Calculated properties

* InSb-I, +1% uniaxial deformation along [111], cell otherwise fixed: r²SCAN strain energy Es 0.815 meV/atom, uniaxial stress (tension positive) 0.762 GPa
* wurtzite SiC, +1.5% (0001) biaxial strain: LDA harmonic mean of the directional hole effective masses 0.621 m₀, strain energy Es 8.647 meV/atom, mean in-plane normal stress in the tension-positive convention 8.770 GPa [expt.: unstrained SiC (α, hexagonal, P63mc): hole mass = 1 m_e]
* Au2 Ni1 Sn1 (F-43m): MACE-MPA-0 (machine-learned potential) min. optical phonon freq. at Γ (imag. as negative) 79.93 cm-1
* As1 Cd1 Cl1 Mn1 (R3m), -2% (10-10) biaxial strain: PBE (remark: not the ground state; doubtful) mean density of states in a window of roughly ±0.2 eV centred on EF 0.381 states/eV per atom, spin polarization near EF -42.11 %
* Hg1 Se1 Te1 Zn1 (R3m), under biaxial strain of -4.5% in the (10-10) plane, other dimensions fixed: PET-MAD-S 1.6 (machine-learned potential) strain energy Es 44.10 meV/atom, mean in-plane normal stress in the tension-positive convention -5.746 GPa
* Al2 Ga1 N5 Sc2 (C2/m): rev-vdW-DF2 ΔEf -1.42 eV atom⁻¹
* O5 Sc2 Si1 (Cmc2_1): MACE-MPA-0 (machine-learned potential) V/N 11.7 Å3/atom
* GaBNP (P3m1), at 5 GPa: GW (G0W0 from PBE) theoretical smallest valence-to-conduction band gap at the same k-point 1.479 eV
* MoP (P-6m2), +2.4% biaxial strain in the (0001) plane: PBE mean density of states in a window of roughly ±0.2 eV centred on EF 0.479 states/eV per atom, average Fermi velocity 5.294 10⁵ m/s, strain energy Es 18.20 meV/atom, mean in-plane normal stress in the tension-positive convention 8.190 GPa
* Nd2O2Se (P-3m1), -2% biaxial strain in the (0001) plane: PBE (remark: doubtful) mean density of states in a window of roughly ±0.2 eV centred on EF 2.278 states/eV per atom, strain energy Es 9.991 meV/atom
* Pt1 S5 Se3 Sn3 (Pm): PBE+D3(BJ) V/N 22.3 Å3/atom
* C3 Si2 Sn1 (P3m1): PBE min. optical phonon freq. at Γ (imag. as negative) 132.6 cm-1, average high-frequency dielectric constant 7.908
* Ba3 O9 Ti2 Zr1 (Pmm2), sheared by +2.25% between the [010] and [100] axes: PBE (remark: doubtful: the cell may not be fully relaxed) strain energy Es 2.246 meV/atom, shear stress σs 2.279 GPa
* α-Fe: PBE K0 193 GPa [expt.: bulk modulus = 169.8 GPa (bcc)]
* βII-Li3VO4: BLYP V/N 11.4 Å3/atom [expt.: volume = 10.65 Å³/atom (diffraction)]
* YSn3 (Fm-3m), at 3 GPa: PBEsol min. optical phonon freq. at Γ (imag. as negative) 84.94 cm-1
* orthorhombic La2TiO5, +1.6% strain applied along the [100] axis: r2SCANh theoretical Eg 4.72 eV
* F4 Sn1 (I4/mmm), +0.8% (001) biaxial strain: r2SCAN+D3(BJ) (remark: doubtful) length of lattice vector c 7.697 Å, d_min(F–first shell) 1.897 Å [expt.: unstrained F4 Sn1 (tetragonal, I4/mmm): a = 4.05, c = 7.93 Å]
* Hg1 S4 Se2 Zn5 (Cm): Stillinger-Weber (force field) K0 80 GPa
* Co5 Rh2 Ru2 Ta3 (Pmm2), under biaxial strain of +3% in the (001) plane, other dimensions fixed: PBE average distance from each atom to its closest neighbor 2.684 Å, d_min(Rh–first shell) 2.689 Å, d_max from Rh to its first coordination shell 2.744 Å
* Sc2TaVO8 (I-4), -1% biaxial strain in the (001) plane: r²SCAN V/N 10.6 Å3/atom
* fcc Ti, -3% (110) biaxial strain: LAK mean density of states in a window of roughly ±0.2 eV centred on EF 1.386 states/eV per atom, average Fermi velocity 3.682 10⁵ m/s
* Al2 As2 In3 Sb3 (R3m): PET-OMAD-S (machine-learned potential) (remark: without LO-TO splitting) highest-frequency Γ mode without LO–TO splitting 339 cm-1
* Cu1 O1 (P4_2/mmc), +2.4% uniaxial deformation along [001], cell otherwise fixed: CHGNet 0.3.0 (machine-learned potential) min. optical phonon freq. at Γ (imag. as negative) 120.7 cm-1
* Ba2 Cd3 Li2 Sn3 (Cm), -2.25% (100) biaxial strain: PBEsol (remark: doubtful: the k-mesh, or the interpolation on it, may be too coarse) d_max from Sn to its first coordination shell 3.042 Å, out-of-plane strain ε⊥ for the (100) orientation 3.027 %
* Ag1 In2 Li1 S4 (I-4): PBEsol electron effective mass m* 0.18 m₀
* Mn1 Ru3 (R-3m), with the lattice vectors of MnFe3: PBEsol average distance from each atom to its closest neighbor 2.389 Å, mean Ru-site bond distance (CN = 8) 2.406 Å
* In1 Nb1 O4 (P2_1/c): vdW-DF (remark: doubtful: it includes the strain energy of another functional's geometry) ΔEf -2.26 eV atom⁻¹
* Ga4TeSeS2, sheet: PBE+D3(BJ) theoretical smallest valence-to-conduction band gap at the same k-point 1.529 eV
* InSe, sheet: PBEsol ionization potential 5.43 eV
* K2 Mg1 O4 Si1 (F-43m): PBE electron effective mass m* 0.46 m₀
* Co1 Pb1 Sn2 (Cmce): PBE magnetic moment per atom 0.00 μB per atom